With HSE06+D3, we obtain for GaAl₂P₃ [Cc] a magnetization M of 0.00 μB/atom.
With r2SCAN+rVV10, we obtain for orthorhombic disilver chromate a computed band-gap energy of 1.41 eV. When it is measured, the band gap is 1.74 eV (orthorhombic, powder, UV-vis diffuse reflectance).